DFT results

formula	symmetry	system	theory	remark	result	experimental value
MnVCo$_{6}$Si$_{4}$	C2/m, No. 12	-	BLYP	-	net magnetization 0.77 μ_B/atom	-
LiCaN	P4$_{2}$/mmc, No. 131	-	LDA	without LO-TO splitting	highest-frequency Γ mode without LO–TO splitting 797 cm⁻¹	-
BaRhAsO$_{6}$	P312, No. 149	-	LDA	-	formation energy from the elements -1.74 eV atom⁻¹	-
LiCaTeI	R3m, No. 160	-	LDA	-	volume 36.4 Å³ per atom	-
MgB$_{2}$C$_{2}$	I4/mcm, No. 140	-	r2SCAN	-	formation energy from the elements -0.12 eV atom⁻¹	-
MnIn	P6/mmm, No. 191	uniaxial strain ε = -1% along [11$\bar{2}$0]	SevenNet-0 (machine-learned potential)	-	strain energy 0.545 meV per atom; stress along the uniaxial loading direction (positive for tension) -0.882 GPa	-
ordered In$_{0.6}$Al$_{0.4}$P$_{0.6}$As$_{0.4}$	Imm2, No. 44	+2% biaxial strain in (001), no Poisson relaxation	HSE06	-	mean nearest-neighbour distance 2.525 Å; minimum first-shell coordination distance d$_{min}$ of P 2.444 Å; distance from P to its farthest first-shell neighbor 2.585 Å	-
BaSrMgMoO$_{6}$	F$\bar{4}$3m, No. 216	-	LDA+U	-	theoretical direct band gap 2.377 eV	-
Ni$_{5}$AuSn$_{6}$	R$\bar{3}$, No. 148	-	r2SCAN	without LO-TO splitting	highest-frequency Γ mode without LO–TO splitting 253 cm⁻¹	-
Sr2CaMgO4	I-4m2	-	PBEsol+D3(BJ)	-	formation energy from the elements -2.96 eV atom⁻¹	-
CaIr$_{2}$SiP	I4mm, No. 107	-	HSE06	-	theoretical band gap E$_{g}$ 0.00 eV	-
IrIn2	P-62m	-	PBEsol	without LO-TO splitting	highest-frequency Γ mode without LO–TO splitting 192 cm⁻¹	-
V$_{2}$In	I4/mmm, No. 139	(001) biaxial strain, ε = -1%	LDA	-	volume 14.9 Å³ per atom	-
Pd$_{4}$SO$_{3}$	I$\bar{4}$2m, No. 121	-	r2SCAN	-	density of states within about 0.4 eV of the Fermi energy 0.227 states/eV per atom; G$_{H}$ 30.34 GPa; Young's modulus (Voigt–Reuss–Hill average) 85.48 GPa; largest normal-mode wavenumber at the simulation cell's Brillouin-zone center 557.6 cm⁻¹; excess enthalpy over a mechanical mixture of P42/mmc PdO and P42/mmc PdS 39.81 meV per atom; Voigt-Reuss-Hill Poisson ratio ν$_{VRH}$ 0.409	-
Ba2SrNa	F-43m	-	HSE06	-	lowest Γ-point phonon frequency excluding acoustic modes (imaginary reported as negative) 58.77 cm⁻¹	-
VTaO$_{4}$	I4$_{1}$md, No. 109	-	WC	-	density of states within about 0.4 eV of the Fermi energy 0.383 states/eV per atom; spin polarisation near the Fermi level 99.02 %; largest atomic spin magnetic moment 1.646 Bohr magnetons	-
ordered Al$_{0.25}$In$_{0.75}$P$_{0.5}$As$_{0.25}$Sb$_{0.25}$	P1, No. 1	-	HISS	-	lowest Γ-point phonon frequency excluding acoustic modes (imaginary reported as negative) 67.70 cm⁻¹	-
AlBiO$_{4}$	Cmcm, No. 63	-	LAK	doubtful: it includes the strain energy of another functional's geometry	formation energy from the elements -1.70 eV atom⁻¹	-
TaWMo$_{2}$C$_{4}$	P3m1, No. 156	-	r²SCAN+SOC	-	formation energy from the elements -0.24 eV atom⁻¹	-
TaZnAl$_{2}$	I$\bar{4}$m2, No. 119	-	HSE06	-	density of states within about 0.2 eV of the Fermi energy 0.266 states/eV per atom; mean Fermi velocity ⟨v$_{F}$⟩ 6.890 10⁵ m/s	-
ordered Cs$_{0.5}$K$_{0.5}$AsO$_{2}$	C2, No. 5	-	PBEsol	-	lowest Γ-point phonon frequency excluding acoustic modes (imaginary reported as negative) 40.06 cm⁻¹; direction-averaged optical dielectric constant 3.348; n$_{∞}$ (orientational average) 1.830	-
ordered Ba$_{0.25}$Ca$_{0.75}$S	P4/mmm, No. 123	-	r2SCAN	-	volume 26.0 Å³ per atom	-
PbHgBe$_{2}$Te$_{4}$	P3m1, No. 156	-	r2SCAN	-	density ρ 6.419 g cm⁻³; mean nearest-neighbour distance 2.639 Å; a-axis length 4.191 Å; lattice parameter c 15.92 Å; avg. NN distance at the Pb site (4 neighbors) 3.132 Å	-
HfScAu$_{8}$Zn$_{2}$	P$\bar{1}$, No. 2	external pressure of 3 GPa	PBEsol	-	lowest Γ-point phonon frequency excluding acoustic modes (imaginary reported as negative) 43.52 cm⁻¹	-
Nb$_{5}$Mo$_{3}$	P4/mmm, No. 123	(100) biaxial strain, ε = +2%	r2SCAN	-	lattice parameter c 13.27 Å; density ρ 8.957 g cm⁻³; mean nearest-neighbour distance 2.793 Å; minimum first-shell coordination distance d$_{min}$ of Mo 2.782 Å; distance from Mo to its farthest first-shell neighbor 2.827 Å; lattice strain Δd/d$_{0}$ of the (100) planes -1.348 %	-
FeGa$_{2}$Te$_{4}$	P$\bar{4}$2m, No. 111	uniaxial strain ε = -2.4% along [001]	HSE06	not the ground state	net magnetization 0.57 μ_B/atom	-
stannite Cu$_{2}$HgSiTe$_{4}$	I$\bar{4}$2m, No. 121	(110) biaxial strain, ε = +3%	r2SCAN	-	lattice strain Δd/d$_{0}$ of the (110) planes -2.082 %	-
Y$_{2}$HfIn$_{3}$	P4/mmm, No. 123	-	LDA	-	density of states within about 0.2 eV of the Fermi energy 0.924 states/eV per atom	-
B2 NiMn	-	uniaxial strain ε = -1.6% along [110]	r2SCAN	-	volume 12.4 Å³ per atom	unstrained NiMn (Pm-3m): volume 13.23 Å³/atom (diffraction)
ordered AgSn$_{0.5}$Ge$_{0.5}$Br$_{3}$	R3, No. 146	-	HSE06	without LO-TO splitting	highest-frequency Γ mode without LO–TO splitting 213 cm⁻¹	-
Hf$_{2}$TiZr$_{6}$Ag$_{3}$	Cmmm, No. 65	-	LAK	doubtful: it includes the strain energy of another functional's geometry	excess enthalpy over a mechanical mixture of P4/mmm HfZr$_{2}$Ag and P4/mmm TiZr$_{2}$Ag 6.400 meV per atom	-
Ti$_{3}$ZnGa$_{3}$Ge$_{2}$	P$\bar{6}$2m, No. 189	-	PBEsol	-	lowest Γ-point phonon frequency excluding acoustic modes (imaginary reported as negative) 78.82 cm⁻¹	-